DFT results

1. tin monoxide in Cmce: rev-vdW-DF2 average volume per atom 18.0 Å3/atom [experiment: SnO (P4/nmm): volume 17.46 Å³/atom (diffraction)]
2. BaAu₃Cu₂ in P6/mmm: LDA average volume per atom 18.7 Å3/atom
3. Ni4ZnGaN2 in P-6m2: r²SCAN average volume per atom 10.5 Å3/atom
4. NaLiMgZrSe₄ in P2/m, -1.5% uniaxial strain along [100]: CHGNet 0.3.0 (machine-learned potential) average volume per atom 22.5 Å3/atom
5. Sc₂MnCuGa₄ in Amm2: GGA-PBEsol average volume per atom 15.8 Å3/atom
6. Zr₄CoNi in I422: r²SCAN average volume per atom 18.2 Å3/atom
7. scandium phosphide in P6₃/mmc: r²SCAN average volume per atom 19.5 Å3/atom [experiment: ScP (Fm-3m): volume 18.74 Å³/atom (diffraction)]
8. Ta2Ag9Ni in I4/mmm, I4/mmm order with 56% unlike pairs: r²SCAN average volume per atom 16.9 Å3/atom
9. CdHg₂SSe₂ in Imm2: Stillinger-Weber (force field) average volume per atom 27.0 Å3/atom
10. Ge₂Sn₃ZnO₆ in P4mm: r2SCAN+rVV10 average volume per atom 15.7 Å3/atom
11. Zr₃Sn in I-4: GGA-PBEsol average volume per atom 22.7 Å3/atom [experiment: Zr3Sn (Pm-3n): volume 22.31 Å³/atom (diffraction)]
12. CrRu2ZnGa in Pmmn: GGA-PBEsol average volume per atom 13.1 Å3/atom
13. gamma-palladium(II) chloride: LDA average volume per atom 19.6 Å3/atom [experiment: PdCl2 (Pnnm): volume 23.33 Å³/atom (diffraction)]
14. InAl₃PAs₃ in Pmm2: MACE-MPA-0 (machine-learned potential) average volume per atom 24.0 Å3/atom
15. pyrochlore bismuth stannate in Fd-3m: MACE-MPA-0 (machine-learned potential) average volume per atom 14.0 Å3/atom
16. Mg₄Pt₂PdAu in R-3m: HISS average volume per atom 16.1 Å3/atom
17. Zn4InPbSi2As8 in Amm2, +2% uniaxial strain along [010]: GGA-PBEsol average volume per atom 23.5 Å3/atom
18. Hf₅Mo₄ in P-3m1: HSE average volume per atom 18.9 Å3/atom
19. C14H18Ag2Cl4N2 in C2/m, -1.5% biaxial strain in the (001) plane: r2SCAN+D3(BJ) average volume per atom 10.8 Å3/atom
20. ThSnTe₃ in P2₁/m: SCAN average volume per atom 34.1 Å3/atom
21. niobium pentoxide in Pmma: r²SCAN average volume per atom 12.5 Å3/atom [experiment: Nb2O5 (C2/c): volume 11.91 Å³/atom (diffraction)]
22. NbMoW₂Ru₄Co₈ in I4mm, at 7.5 GPa: GGA-PBEsol average volume per atom 12.0 Å3/atom
23. CaZnBiSb in I4/mmm, +1% biaxial strain in the (100) plane: PET-MAD-S 1.6 (machine-learned potential) average volume per atom 27.3 Å3/atom
24. Ti2TaAl in P4/mmm: MACE-MPA-0 (machine-learned potential) average volume per atom 17.0 Å3/atom